1. Ta1 V4 Zr1 (F-43m, cubic), periodic 1/1 multilayer: GGA-PBEsol heat of formation 0.0 eV/atom
2. chalcopyrite CuBSe2: GGA-PBEsol volume 17 Å^3/atom
3. Au1 Cd2 Co2 Rh1 Ta2 (P-4m2, tetragonal), periodic 2/2 multilayer: GGA-PBEsol ρ_calc 13.71 g cm⁻³, mean nearest-neighbour (NN) spacing 2.695 Å, a 4.116 Å, c 14.37 Å, average distance between Rh and its 12 nearest neighbours 2.765 Å, average distance between Au and its 12 nearest neighbours 2.818 Å
4. cubic perovskite PbSnO3 (Pm-3m): GGA-PBEsol heat of formation -1.5 eV/atom
5. Ag1 Cu1 In2 (P-6m2, hexagonal): SOGGA heat of formation 0.1 eV/atom
6. Ca2 Pb4 Se3 Te3 (Pmmm, orthorhombic), periodic 1/1 multilayer: HSE volume 31 Å^3/atom
7. Ba2Ag4Zn2SiGe (Pmn21), 2 + 2 superlattice: HSEsol calculated VBM–CBM gap 0.0 eV
8. ceria (CeO2) (Fm-3m, cubic): MS-PBEl volume 13 Å^3/atom; vs experiment: volume = 13.19 Å³/atom (295 K, diffraction)
9. Al2 Co1 Fe2 Ga2 (Cmm2, orthorhombic), periodic 2/2 multilayer: LDA (remark: doubtful: the average over energy may be far from the value at the Fermi level itself, and can even change the other way) electronic DOS in a window of about ±0.4 eV centered on the Fermi energy 0.683 states/eV per atom
10. Co2 Cu1 In4 Ni1 (Pmm2, orthorhombic): GGA-PBEsol calculated VBM–CBM gap 0.0 eV
11. Sc2IrCo (Fm-3m): mBEEF (remark: doubtful: it includes the strain energy of another functional's geometry) heat of formation -0.8 eV/atom
12. O8 Si2 Ti1 W1 (Pmm2, orthorhombic), periodic 2/2 multilayer: MS1 (remark: doubtful: it includes the strain energy of another functional's geometry) heat of formation -2.5 eV/atom
13. Al1 As2 Ga1 In2 Sb2 (Cm, monoclinic), periodic 2/2 multilayer: AM05 calculated VBM–CBM gap 0.0 eV
14. Cs2LuScTe4 (R-3m), 1 + 1 superlattice: mBEEF calculated VBM–CBM gap 1.5 eV
15. Al1 Co1 Mn1 Pt1 (F-43m, cubic): GGA-PBEsol heat of formation -0.5 eV/atom
16. ZnCoPd6 (P-3m1), 2 + 2 superlattice: GGA-PBEsol heat of formation -0.1 eV/atom
17. perovskite BaSnO3: r²SCAN a 4.131 Å, ρ_calc 7.160 g cm⁻³, mean nearest-neighbour (NN) spacing 2.237 Å, average distance between Sn and its 6 nearest neighbours 2.066 Å; vs experiment: a = 4.1 Å (perovskite), density = 7.24 g/cm³
18. Er1 S4 V1 (I41/amd, tetragonal): r²SCAN magnetization M 0.5 μB per atom
19. MnSeS (P3m1), 1 + 1 superlattice: r2SCAN+rVV10 heat of formation -0.8 eV/atom
20. Ge1 Mg2 O6 Si1 (Amm2, orthorhombic), periodic 2/2 multilayer: HSE calculated VBM–CBM gap 5.5 eV
21. Co4 Ir2 Mo1 Nb1 (Pm, monoclinic), periodic 1/1 multilayer: BEEF-vdW heat of formation -0.2 eV/atom
22. MgZnS2 (P3m1), 2 + 2 superlattice: BLYP+U volume 23 Å^3/atom
23. Ag1 Ti4 (I4/mmm, tetragonal): EAM (force field) Voigt–Reuss–Hill shear modulus 31.97 GPa, Young's modulus (Voigt–Reuss–Hill average) 86.52 GPa, elastic modulus C11 159.3 GPa, elastic modulus C12 48.63 GPa, elastic modulus C13 86.82 GPa, elastic modulus C33 120.3 GPa
24. Ba1 S1 Se1 Sr2 Te1 (P1, triclinic), periodic 2/2 multilayer: GGA-PBEsol (remark: doubtful) electron effective mass m* 0.39 m0